Computed values

* rutile TiO$_2$, uniaxial strain ∥ [001]: +1%: PET-OMAD-S (machine-learned potential) atomic volume 10 A^3/atom; vs expt.: unstrained TiO2 (P42/mnm): volume 10.40 Å³/atom (diffraction)
* trigonal WMoN$_2$ (tungsten molybdenum nitride) (P$\bar{3}$m1), ε$_{biax}$ = +2% in the (0001) plane: PET-OMat-S (machine-learned potential) atomic volume 10 A^3/atom
* monoclinic Ti$_4$CoNi$_3$Si$_4$ (titanium cobalt nickel silicide) (Pm), ε$_{biax}$ = -1% in the (001) plane: PBE atomic volume 13 A^3/atom
* anti-CdI2-type Ti$_2$O, ε$_{biax}$ = +1.5% in the (0001) plane: GFN1-xTB (tight binding) atomic volume 13 A^3/atom
* TaW2Mo2C5 (P3m1), P3m1 order with 20% unlike pairs: PET-MAD-S 1.6 (machine-learned potential) atomic volume 11 A^3/atom
* CoNi2Pd (Cmmm): MACE-MPA-0 (machine-learned potential) atomic volume 12 A^3/atom
* hexagonal Pr$_5$Co$_{19}$B$_6$ (praseodymium cobalt boride) (P6/mmm): PBE atomic volume 13 A^3/atom; vs expt.: volume 12.56 Å³/atom (diffraction)
* tetragonal ScGaAl$_2$N$_4$ (scandium gallium aluminum nitride) (P$\bar{4}$2m): PET-OMat-S (machine-learned potential) atomic volume 12 A^3/atom
* cubic BaSb$_2$ (barium antimonide) (Pa$\bar{3}$): PBEsol atomic volume 44 A^3/atom; vs expt.: BaSb2 (P21/m): volume 34.73 Å³/atom (293 K, diffraction)
* monoclinic ZrGeO$_4$ (C2/m): MACE-MPA-0 (machine-learned potential) atomic volume 13 A^3/atom; vs expt.: ZrGeO4 (I41/a): volume 10.41 Å³/atom (diffraction)
* trigonal CdZnSe$_2$ (cadmium zinc selenide) (P3m1): r2SCAN atomic volume 26 A^3/atom
* orthorhombic Ga$_3$PAs$_2$ (Imm2): MACE-MPA-0 (machine-learned potential) atomic volume 23 A^3/atom
* cotunnite-type MgH$_2$: WC atomic volume 8 A^3/atom; vs expt.: MgH2 (P42/mnm): volume 10.27 Å³/atom (diffraction)
* monoclinic Sc$_5$InN$_6$ (scandium indium nitride) (C2/m): PBEsol atomic volume 11 A^3/atom
* Ag, P = 7.5 GPa: vdW-DF atomic volume 18 A^3/atom; vs expt.: Ag (Fm-3m) at ambient pressure: volume 17.05 Å³/atom (293 K, diffraction)
* tetragonal TiTa$_2$Nb$_2$Ru$_5$ intermetallic (P4/mmm), ε$_{biax}$ = +1.5% in the (001) plane: PET-MAD-S 1.6 (machine-learned potential) atomic volume 16 A^3/atom